First-principles data

Compound & Symmetry & System & Functional & Remark & Result & measured \\
\hline
orthorhombic BaH$_{2}$ & Pnma, No. 62 & no spin & r2SCAN+rVV10 & - & volume 18 Å³/atom & BaH2 (Pnma): volume 18.54 Å³/atom (diffraction) \\
Ba2HfS4 & I4/mmm & neutral S vacancy, S-rich & r2SCAN+rVV10 & - & formation energy 2.5 eV & - \\
tetragonal Nd$_{2}$Be$_{2}$SiO$_{7}$ & P-42$_{1}$m, No. 113 & - & DD-r2SCANH & 4f levels left out & calculated band gap 8.1 eV & - \\
In4GeAs2S & I-4 & (102) surface & r2SCAN+rVV10 & - & surface energy 0.7 J/m2 & - \\
hexagonal ThRhGa & P-62m, No. 189 & - & DFT-r2SCAN & - & shear modulus 41 GPa; Young's modulus 112 GPa & - \\
Y$_{3}$Ga$_{5}$O$_{12}$ garnet & - & point defect S$_{i}$ & r2SCAN, against HSE06's band edges & - & defect's donor level, below the conduction-band bottom 2.91 eV; defect's acceptor level, above the valence-band top 4.13 eV; defect's deepest level, from the nearer band edge 2.44 eV & - \\
In2O3 & Pbcn & - & r2SCAN+rVV10, without spin-orbit coupling, over all directions & - & mean electron effective mass 0.18 m_e & In2O3 (Ia-3): electron mass 0.3 m_e (density-of-states) \\
monoclinic CuGe$_{2}$P$_{3}$(010) slab & Cc, No. 9 & - & band alignment (HSE06, as a correction to r2SCAN+rVV10) & - & margin for making hydrogen at pH 7 by HSE06 -0.29 eV; margin for making oxygen at pH 7 by HSE06 -0.28 eV; limiting margin for splitting neutral water by HSE06 at the most stable face -0.29 eV & - \\
rhombohedral CaTiSb$_{2}$ & R-3m, No. 166 & - & r2SCAN+rVV10 & - & formation energy -0.8 eV/atom & - \\
orthorhombic Ag$_{2}$GeSe$_{2}$S & Cmc2$_{1}$, No. 36 & - & r2SCAN+rVV10 & - & flatness of the equilibrium shape 1.415; share of the equilibrium shape on its main form of face 38 %; mean surface energy of the equilibrium shape 0.34 J/m² & - \\
rhombohedral Ti$_{4}$C$_{3}$Bi & R-3m, No. 166 & - & DFT-r2SCAN & the magnetic order is undecided & largest atomic moment 0.23 μB; magnetisation 0.09 T; size of the spin polarisation at Fermi level 33 %; lead of parallel spins over the best other order -1 meV per magnetic atom & - \\
rhombohedral CaBi$_{2}$Te$_{4}$ & R-3m, No. 166 & - & HSE06+D3 & - & calculated band gap 1.1 eV & - \\
tetragonal CeScSi & I4/mmm, No. 139 & - & DFT-r2SCAN & - & largest atomic moment 1.21 μB; magnetisation 0.32 T; size of the spin polarisation at Fermi level 83 %; lead of parallel spins over the best other order 45 meV per magnetic atom & CeScSi (P-1): ordered moment 1.51 μB (for Ce, 1.5 K, neutron powder diffraction) \\
tetragonal Tb$_{2}$MgGe$_{2}$(221) slab & P4/mbm, No. 127 & - & DFT-PBEsol & - & work function 3.6 eV & - \\
rhombohedral Hf$_{2}$NiAl$_{3}$(10-11) slab & R-3m, No. 166 & no spin & DFT-r2SCAN & - & surface energy 1.9 J/m2 & - \\
Zr3InN & Pm-3m & (100) surface & RPBE & on the Zr2N side of (100), next to Zr & barrier to splitting adsorbed N2 in RPBE 0.68 eV; energy of N2's fragments side by side in RPBE -2.97 eV & - \\
rhombohedral Hf$_{6}$ON & R-3, No. 148 & - & r2SCAN+rVV10 & - & shear modulus 91 GPa; Young's modulus 231 GPa & - \\
tetragonal Cu$_{8}$Zn$_{15}$BeAl$_{8}$S$_{32}$ & I-4, No. 82 & - & B3LYP & - & formation energy -1.1 eV/atom & - \\
orthorhombic Sr$_{2}$SiO$_{4}$(010) slab & Pnma, No. 62 & - & DFT-r2SCAN & may be polar & surface energy 1.7 J/m2 & - \\
tetragonal Ca$_{5}$Rh$_{2}$Hg & I4/mcm, No. 140 & - & DFT-r2SCAN & - & largest atomic moment 0.21 μB; magnetisation 0.06 T; size of the spin polarisation at Fermi level 14 %; lead of parallel spins over the best other order 11 meV per magnetic atom & - \\
orthorhombic MnPd$_{5}$(131) slab & Cmmm, No. 65 & - & DFT-r2SCAN & - & work function 4.9 eV & - \\
tetragonal Mg$_{2}$Ir$_{5}$SiB$_{2}$(100) slab & P4/mbm, No. 127 & - & DFT-r2SCAN & - & surface energy 2.3 J/m2 & - \\
Ruddlesden-Popper Sr$_{2}$TiO$_{4}$ & I4/mmm, No. 139 & - & r2SCAN+rVV10 (on a learned potential's structures, which DFT didn't relax again where its forces were small, with any size correction from that potential's own relaxations) & - & migration barrier for O by vacancies in all three directions 1.47 eV & - \\
tetragonal BaCu$_{9}$Ge$_{4}$ & I4/mcm, No. 140 & - & DFT-PBEsol & - & volume 14 Å³/atom & volume 14.91 Å³/atom (diffraction) \\